| Formula | Symmetry | System | Functional | Remark | Result | experimental value |
|---|---|---|---|---|---|---|
| CuAu-ordered copper indium disulfide | - | (110) biaxial strain, ε = +3% | r²SCAN | - | theoretical energy band gap 0.2 eV | unstrained CuInS2 (I-42d): band gap 1.54 eV (direct) |
| ordered Sn0.75Ge0.25Se | Cm, #8 | - | PBEsol | - | minimum distance from Se to its nearest neighbors 2.560 angstrom; longest Se bond length in the first coordination shell 3.069 angstrom | - |
| LaInSe2 | R3m, #160 | same cell size and shape as YInSe2 | HSE06 | - | average nearest-neighbor distance ⟨dNN⟩ 3.006 angstrom; mean distance between the lanthanum site and the 6 closest atoms 2.956 angstrom | - |
| Mg2Hg4Se3S3 | P1 | - | PET-OMAD-S (machine-learned potential) | - | Hill shear modulus 14.02 GPa; Young's modulus E in the Hill approximation 38.63 GPa; ν_VRH 0.378; isotropic aggregate VP 3.360 km s⁻¹; polycrystalline shear wave velocity 1.491 km s⁻¹; θD from the mean sound velocity 169.1 K | - |
| NbV5 | P-3m1, #164 | - | r²SCAN | doubtful | ωp (basal plane) 5.558 eV | - |
| MoSi2-type Zr2Pd | - | under +1.5% shear between [110] and [001] | HSE06 | - | electronic DOS in a window of about ±0.2 eV centered on the Fermi energy 0.525 states/eV per atom; Fermi velocity averaged over the Fermi surface 5.606 10⁵ m/s; E_strained − E_unstrained 0.890 meV/atom; shear component of the stress tensor 0.967 GPa | - |
| SrIrFeGe2 | I-4m2, #119 | - | BEEF-vdW | doubtful | V/N 19 Å3/atom | - |
| KRbLaSbSe4 | P2/m, #10 | - | MS-B86bl | - | E_f -1.2 eV per atom | - |
| ZrNi2Si2 | I4/mmm | +2.4% biaxial strain in the (001) plane | PBEsol | - | V/N 14 Å3/atom | unstrained ZrNi2Si2 (I4/mmm): volume 13.61 Å³/atom (diffraction) |
| Rb2KTlBr4 | P2/m | - | N12 | - | Hill shear modulus 6.90 GPa; Young's modulus E in the Hill approximation 17.70 GPa; ν_VRH 0.282; isotropic aggregate VP 2.421 km s⁻¹; polycrystalline shear wave velocity 1.333 km s⁻¹ | - |
| ordered ZnS0.5Se0.5 | C2, #5 | - | r²SCAN | - | V/N 21 Å3/atom | - |
| LaCu2InO4 | P-3m1 | - | SevenNet-0 (machine-learned potential) | - | lowest optical phonon frequency at Γ (imaginary shown as negative) 28.94 cm⁻¹ | - |
| TiRuCoGa | F-43m | at 4 GPa | HISS | doubtful | theoretical energy band gap 0.8 eV | - |
| monoclinic nitrogen(IV) oxide | - | at 4 GPa | r2SCAN+D3(BJ) | - | theoretical direct band gap 2.824 eV | - |
| Hf2ZrTa3Mn6 | Cmmm, #65 | - | optB86b-vdW | doubtful: it includes the strain energy of another functional's geometry | E_f -0.2 eV per atom | - |
| Au3AgNi2 | P4/mmm, #123 | - | r2SCAN+rVV10 | - | electronic DOS in a window of about ±0.2 eV centered on the Fermi energy 0.872 states/eV per atom; electron spin polarization in an energy window around EF -66.67 %; maximum site-projected spin moment 0.462 Bohr magnetons | - |